First-principles data

Calculations on C8H6N2S6 (space group P21/c) (at 0.5 GPa) with r²SCAN+D3(BJ)-ATM yield an atomic volume of 13.0 Å³/atom. Experimentally, C8H6N2S6 (P21/c) at ambient pressure has a volume of 13.60 Å³/atom (150 K, diffraction).

With DFT-r2SCAN, we obtain for HfAg3NaS4 (space group Ima2) an atomic volume of 24.3 Å³/atom.

Calculations on thortveitite-type In2Ge2O7 (space group C2/m) with DFT-PBEsol yield an atomic volume of 13.1 Å³/atom. In the lab, In2Ge2O7 (C2/m) shows a volume of 12.73 Å³/atom (300 K, diffraction).

Calculations on InCd6Sb (space group I4/mmm) with SevenNet-0 (machine-learned potential) yield an atomic volume of 25.0 Å³/atom.

Calculations on In4Se3S2 (space group C2/m) with DFT-r2SCAN yield an atomic volume of 24.8 Å³/atom.

With DFT-PBEsol, we obtain for Pd2Ba2SeS3 (space group Ima2) an atomic volume of 25.4 Å³/atom.

With PET-MAD-S 1.6 (machine-learned potential), we obtain for TiHfYKO6 (space group F-43m) (under 2 GPa) an atomic volume of 12.4 Å³/atom.

With DFT-PBEsol, we obtain for Mn4SnSe8 (space group R-3m) (no spin) an atomic volume of 21.3 Å³/atom.

With PET-MAD-S 1.6+D3(BJ) (machine-learned potential), we obtain for Ga2In4Te3Se3 (space group P3m1) (under biaxial strain of +1.2% in the (0001) plane) an atomic volume of 31.0 Å³/atom.

Calculations on Mn3FePt4 (space group P4/mmm) with DFT-r2SCAN (remark: not the ground state) yield an atomic volume of 14.7 Å³/atom.

With MS2, we obtain for B1 CdSe (uniaxial strain ε = -1.5% along [001]) an atomic volume of 22.6 Å³/atom. As measured, unstrained CdSe (P63mc) has a volume of 28.05 Å³/atom (diffraction).

With r²SCAN+rVV10, we obtain for Ag3NiPt2 (space group C2/m) an atomic volume of 15.1 Å³/atom.

Calculations on ZrSi5N8 (space group I-4) with DFT-PBEsol yield an atomic volume of 10.5 Å³/atom.

Calculations on Mg4In3Ga (space group P4/mmm) with DFT-r2SCAN yield an atomic volume of 21.6 Å³/atom.

Calculations on Zn4C (space group Pm-3m) with DFT-r2SCAN yield an atomic volume of 14.2 Å³/atom.

Calculations on PbCdMg3O6 (space group R3m) with DFT-r2SCAN yield an atomic volume of 13.7 Å³/atom.

Calculations on In2AlPdRh2Zr3 (space group Amm2) (under biaxial strain of +1% in the (001) plane) with DFT-PBEsol yield an atomic volume of 18.3 Å³/atom.

With PET-OMat-S (machine-learned potential), we obtain for NiPtCoFe (space group Pmmm) (under biaxial strain of -0.5% in the (001) plane) an atomic volume of 12.3 Å³/atom.

With DFT-HSE06, we obtain for CoHgCsH6 (space group P312) (under 3 GPa) an atomic volume of 12.8 Å³/atom.

With DFT (LDA), we obtain for SnTi2 (space group P63/mmc) (under biaxial strain of +2.4% in the (10-10) plane) an atomic volume of 17.7 Å³/atom. When unstrained SnTi2 (P63/mmc) is measured, the volume is 17.81 Å³/atom (diffraction).

Calculations on cubic perovskite TaKO3 with r²SCAN+SOC yield an atomic volume of 12.7 Å³/atom. Experiment gives it a volume of 12.69 Å³/atom (298 K, diffraction).

Calculations on Ni3CoTaZr (space group R3m) with SevenNet-0 (machine-learned potential) yield an atomic volume of 13.4 Å³/atom.

With DFT-r2SCAN, we obtain for V5Ru4Co (space group P4/mmm) an atomic volume of 13.2 Å³/atom.

Calculations on Ba2FePbO6 (space group Fm-3m) (at 3 GPa) with DFT-r2SCAN (remark: not the ground state) yield an atomic volume of 13.6 Å³/atom.